DFT results

With BEEF-vdW, we obtain for HfIr2B2 (I4/mmm) (remark: without LO-TO splitting) a top optical phonon of 634 cm⁻¹.

Calculations on HfCuSn (P63mc) with DFT-r2SCAN (remark: without LO-TO splitting) yield a top optical phonon of 208 cm⁻¹.

With DFT-PBEsol, we obtain for ordered Zn0.5Cd0.5Se (P-4m2) (remark: without LO-TO splitting) a top optical phonon of 218 cm⁻¹.

With optB88-vdW, we obtain for ZrCr2Mn (F-43m) (remark: without LO-TO splitting) a top optical phonon of 262 cm⁻¹.

With DFT-PBEsol, we obtain for InAl2P2As (P3m1) (+4.5% isotropic strain within the (10-10) plane) (remark: without LO-TO splitting) a top optical phonon of 389 cm⁻¹.

Calculations on Au3NbTe4 (P-43m) with DFT-r2SCAN (remark: without LO-TO splitting) yield a top optical phonon of 226 cm⁻¹.

Calculations on In2Ga2AlP5 (I-4m2) with DFT-r2SCAN (remark: without LO-TO splitting) yield a top optical phonon of 441 cm⁻¹.

Calculations on VRuPtAu (Pmmm) (+1.5% biaxial strain in the (100) plane) with MACE-MPA-0 (machine-learned potential) (remark: without LO-TO splitting) yield a top optical phonon of 199 cm⁻¹.

Calculations on Ca2Cu2AsSb (P-6m2) (-1.2% isotropic strain within the (10-10) plane) with DFT-r2SCAN (remark: without LO-TO splitting) yield a top optical phonon of 243 cm⁻¹.

With DFT-r2SCAN, we obtain for kagome iron monogermanide (+1.5% isotropic strain within the (10-10) plane) (remark: without LO-TO splitting) a top optical phonon of 298 cm⁻¹. As measured, unstrained FeGe (cubic B20, P213) has a highest zone-centre phonon of 290 cm⁻¹ (single crystal, far-infrared reflectivity).

With PET-OMat-S (machine-learned potential), we obtain for PdNi2Sn (P4/mmm) (remark: without LO-TO splitting) a top optical phonon of 236 cm⁻¹.

Calculations on KCd2BO3BrCl (R3) with DFT-PBEsol (remark: without LO-TO splitting) yield a top optical phonon of 1234 cm⁻¹.

With DFT-HSE06, we obtain for Ta3Au2 (I4/mmm) (remark: without LO-TO splitting) a top optical phonon of 186 cm⁻¹.

With DFT-HSE06, we obtain for Y2CuAgSn (Amm2) (at 6 GPa) (remark: without LO-TO splitting) a top optical phonon of 204 cm⁻¹.

Calculations on MoNi3 (Pmmm) (in the unit cell of MoPt3) with DFT-HSE06 (remark: without LO-TO splitting) yield a top optical phonon of 163 cm⁻¹.

Calculations on ZrWS2Te2 (P3m1) (at a pressure of 6 GPa) with rVV10 (remark: without LO-TO splitting) yield a top optical phonon of 383 cm⁻¹.